Simulation summary

According to HSE06@PBE, SrHfO3 [R3m] has a theoretical smallest direct gap of 5.913 eV. When SrHfO3 (Pnma) is measured, the band gap is 6.1 eV (film, spectroscopic ellipsometry).

According to GW (G0W0@PBE), Ca2TiSnO6 [P4mm] has a theoretical smallest direct gap of 4.098 eV.

According to PBEsol+D3(BJ), cubic red copper oxide (Cu₂O) [Pn3̄m, no. 224] (biaxially strained by +1.2% in the (001) plane) has a theoretical smallest direct gap of 0.499 eV. Experimentally, unstrained Cu2O (cuprite, Pn-3m) has a band gap of 2.2 eV.

At the HSE06@PBE level, a 2D form of Bi₂InSbSe₆ shows a theoretical smallest direct gap of 1.621 eV.

At the HSE06@PBE level, chalcopyrite zinc germanium diarsenide shows a theoretical smallest direct gap of 0.917 eV. Measurements on it find a band gap of 1.15 eV (chalcopyrite, 300 K).

According to PBE+D3(BJ), Mo4S3Se5 [P3m1] (P3m1 order with 10% unlike pairs) has a theoretical smallest direct gap of 0.977 eV.

At the DFT-LDA level, orthorhombic Al₄P₂AsSb [Pmm2, no. 25] (uniaxially strained by +3% along [001]) shows a theoretical smallest direct gap of 0.617 eV.

At the PBEsol+D3(BJ) level, tetragonal potassium lanthanum tin oxide KLaSn₂O₆ [P4/mmm, no. 123] (biaxially strained by +1.5% in the (110) plane) shows a theoretical smallest direct gap of 2.057 eV.

At the HSE03 level, trigonal yttrium scandium gallium nitride YScGaN₃ [P3m1, no. 156] shows a theoretical smallest direct gap of 2.718 eV.

According to DFT (PBE), a 2D form of molybdenum(IV) telluride (MoTe₂) has a theoretical smallest direct gap of 1.010 eV.

At the DFT (PBEsol) level, hexagonal magnesium palladium oxide Mg₂Pd₃O₈ [P6₃mc, no. 186] (under +1.12% shear between [11̄00] and [0001]) shows a theoretical smallest direct gap of 0.809 eV.

At the GW (G0W0@PBE) level, SnPbO2 [Cmc21] shows a theoretical smallest direct gap of 1.925 eV.

According to HSE06@PBE, orthorhombic ordered W₀.₇₅Mo₀.₂₅O₃ [Pmm2, no. 25] has a theoretical smallest direct gap of 2.009 eV.

According to DFT-LDA, KI [Fm-3m] (at 4.5 GPa) has a theoretical smallest direct gap of 4.520 eV. Experimentally, KI (rocksalt, Fm-3m) at ambient pressure has a band gap of 6.2 eV.

At the rVV10 level, hexagonal ScPbAsBr₂ [P6̄m2, no. 187] (at the lattice parameters of ScPbPBr₂) shows a theoretical smallest direct gap of 0.896 eV.

According to HSE06 hybrid DFT, TlSe-type TlInTe2 [I4/mcm] (on the lattice of TlInSe2) has a theoretical smallest direct gap of 0.543 eV.

According to HSE06@PBE, CsCl-type CsAu [Pm-3m] (at 2 GPa) has a theoretical smallest direct gap of 1.448 eV.

According to r2SCAN+rVV10, rhombohedral ordered In₀.₄Ga₀.₆N [R3m, no. 160] has a theoretical smallest direct gap of 0.480 eV. As measured, In0.4Ga0.6N (alloy, P63mc) has a band gap of 2.05 eV (film, optical transmission).

According to HSE06@PBE, clinopyroxene magnesium metagermanate [C2/c, no. 15] (pressure: 4.5 GPa) has a theoretical smallest direct gap of 4.437 eV. When MgGeO3 (Pbca) at ambient pressure is measured, the optical gap is 5.68 eV (polycrystal, 295 K, diffuse reflectance).

According to HSE06@PBE, trigonal beryllium zinc sulfide BeZn₃S₄ [P3m1, no. 156] has a theoretical smallest direct gap of 3.893 eV.

At the revPBE level, tetragonal ordered Hf₀.₇₅Ti₀.₂₅O₂ [P4̄m2, no. 115] shows a theoretical smallest direct gap of 2.394 eV.

At the HSE06 hybrid DFT level, RbLaTiO4 [I4mm] shows a theoretical smallest direct gap of 4.131 eV.

According to r2SCAN meta-GGA, monoclinic ordered In₀.₂₅Al₀.₇₅N [Cm, no. 8] has a theoretical smallest direct gap of 2.988 eV.

According to HSE06@PBE, tetragonal tin cadmium oxide SnCdO₂ [P4mm, no. 99] (pressure: 1.5 GPa) has a theoretical smallest direct gap of 1.417 eV.